Q: What does DFT-r2SCAN give for Pt2Ir3La (#191) (same cell size and shape as LaIr3Ni2)?
A: The mean density of states in a window of roughly ±0.2 eV centred on EF is 0.656 states/eV per atom, the directionally averaged bare plasma frequency is 5.388 eV, the ħω_p,ab is 5.158 eV, the bare c-axis plasma frequency ωp,c is 5.821 eV, the orientation-averaged ρλ product is 9.880 10⁻¹⁶ Ω m² and the resistivity–mean free path product in the basal plane is 10.31 10⁻¹⁶ Ω m².

As measured, CuInO2 (R-3m) has a volume of 13.60 Å³/atom (diffraction).
Q: What does PBE0 give for delafossite CuInO2 (R-3m)?
A: The atomic volume is 14 Å³ per atom.

Task: estimate the DFT-r2SCAN result for Zn2RhCa (#160).
Answer: ρph(300 K) in the ab plane 21.47 μΩ·cm, c-axis electron-phonon resistivity at 300 K 75.74 μΩ·cm, EPC constant λ 0.561 and electron mean free path at 300 K 5.862 nm

Task: estimate the DFT-HSE06 result for Ba2N (#129).
Answer: mean density of states in a window of roughly ±0.2 eV centred on EF 0.359 states/eV per atom

Q: What does DFT-r2SCAN give for NbMo5 (Cmmm)?
A: The mean density of states in a window of roughly ±0.2 eV centred on EF is 0.497 states/eV per atom.

Task: estimate the mBJ result for TaCrSr2O6 (#87) (remark: not the ground state).
Answer: net magnetization 0.3 Bohr magnetons per atom

Q: What does DFT (LDA) give for ZnAuPd (#8)?
A: The atomic volume is 15 Å³ per atom.

Task: estimate the MACE-MPA-0 (machine-learned potential) result for NaCdClBr2 (P21/m).
Answer: E_form -1.4 eV per atom

Task: estimate the DFT-HSE06 result for Al3Cu2PtRh2 (#35).
Answer: atomic volume 13 Å³ per atom

Q: What does DFT-PBEsol give for La3Ga2 (I4/mmm) (remark: without LO-TO splitting)?
A: The top zone-centre optical mode is 132 cm-1.

Q: What does DFT-r2SCAN give for Ag3CuGe2S4Te2 (#1)?
A: The atomic volume is 24 Å³ per atom.

Q: What does EV93 give for ZnLiPO4 (#82)?
A: The computed Eg^dir is 5.731 eV.

Task: estimate the DFT-HSE06 result for Ni2Nb2SiGe (#74).
Answer: E_form -0.6 eV per atom

Task: estimate the DFT-r2SCAN result for GaNiO3 (#194) ((11-20) in-plane biaxial strain of -0.5%).
Answer: mean density of states in a window of roughly ±0.2 eV centred on EF 0.250 states/eV per atom, spin polarisation in the vicinity of the Fermi level 100 %, maximum site-projected spin moment 1.028 μ_B, E(ε) − E(0) 0.161 meV per atom and average of the two in-plane principal stresses (tension taken as positive) -0.748 GPa

Q: What does PBEsol+DMFT give for LiRuO3 (P21/m)?
A: The maximum PM-phase persistent d-shell moment is 0.622 μ_B, the largest equal-time local magnetic moment of any d shell is 1.767 μ_B and the quasiparticle mass enhancement is 1.662.

Task: estimate the DFT-r2SCAN result for GaInCuAuSe4 (#82).
Answer: GH 15.79 GPa, Young's modulus (Voigt–Reuss–Hill average) 43.75 GPa, elastic modulus C11 81.60 GPa, elastic modulus C12 56.71 GPa, elastic modulus C13 54.50 GPa and elastic modulus C33 79.88 GPa

Q: What does DFT-HSE06 give for CdMgSe2 (#160)?
A: The computed Eg^dir is 2.161 eV.

Task: estimate the DFT-r2SCAN result for ZrNa2K2S3Se (#8).
Answer: mass density 2.037 g cm⁻³, mean distance to the closest neighbouring atom 2.675 Å, lattice constant a 9.849 Å, unit-cell edge length b 9.706 Å, unit cell dimension c 8.173 Å and cell angle beta (conventional cell) 125.4 degrees

As measured, unstrained SiO2 (amorphous, fused quartz glass) has a density of 2.2 g/cm³ (293 K). As measured, unstrained SiO2 (β-cristobalite, I-42d) has a = 5.07, c = 7.17 Å.
Q: What does DFT-HSE06 give for beta-cristobalite SiO2 (I-42d) (+3% biaxial strain in the (110) plane)?
A: The lattice constant a is 5.080 Å, the unit cell dimension c is 7.547 Å, the mass density is 2.050 g cm⁻³, the mean distance to the closest neighbouring atom is 1.612 Å, the shortest O–X distance (X in the first shell) is 1.612 Å and the largest O–ligand distance in the first coordination shell is 1.612 Å.

Q: What does mBEEF give for Mo2WSi6 (#21)?
A: The atomic volume is 13 Å³ per atom.

Q: What does DFT-PBEsol give for Ru6CrTi (#123)?
A: The bulk modulus B0 is 290 GPa.

In the lab, unstrained Zn2V2O7 (C2/c) shows a static permittivity of 9.67 (polycrystal, microwave dielectric measurement).
Q: What does DFT-r2SCAN give for α-Zn2V2O7 (C2/c) (+3% biaxial strain in the (001) plane)?
A: The total (electronic + ionic) dielectric constant is 10.

Q: What does DFT-HSE06 give for Pt3PdIr4 (#139)?
A: The atomic volume is 14 Å³ per atom.

Q: What does DFT-PBEsol give for CdNi (#62)?
A: The frequency of the lowest Γ-point optical mode (negative values denote imaginary frequencies) is 63.16 cm-1.

Task: estimate the DFT-HSE06 result for Pb2SnSiO8 (#10).
Answer: computed Eg^dir 1.635 eV

Q: What does PBEsol+U give for SnNiF6 (#148) (under 2.5 GPa)?
A: The maximum site-projected spin moment is 1.793 μ_B.

Q: What does r2SCAN+SOC give for Ga2PSb (#156) (+1% uniaxial strain parallel to [1-100])?
A: The computed band gap Eg is 0.0 eV.

Task: estimate the PBE0 result for AuK2Cs3Sb2 (#166).
Answer: computed Eg^dir 2.650 eV

Q: What does DFT-HSE06 give for In4AuCu (#123)?
A: The frequency of the lowest Γ-point optical mode (negative values denote imaginary frequencies) is 66.28 cm-1.

Task: estimate the DFT-HSE06 result for HgScAu2Si2 (P-6m2) (+4.5% biaxial strain in the (0001) plane).
Answer: atomic volume 19 Å³ per atom

Q: What does rMS-RPBEl give for Mo3Si2 (#127)?
A: The mean density of states in a window of roughly ±0.2 eV centred on EF is 0.578 states/eV per atom.

In the lab, unstrained SiC (3C, F-43m) shows a smallest direct gap of 6.0 eV (298 K).
Q: What does r2SCAN+D3(BJ) give for 15R-SiC (R3m) (+1.6% biaxial strain in the (11-20) plane)?
A: The computed Eg^dir is 3.574 eV.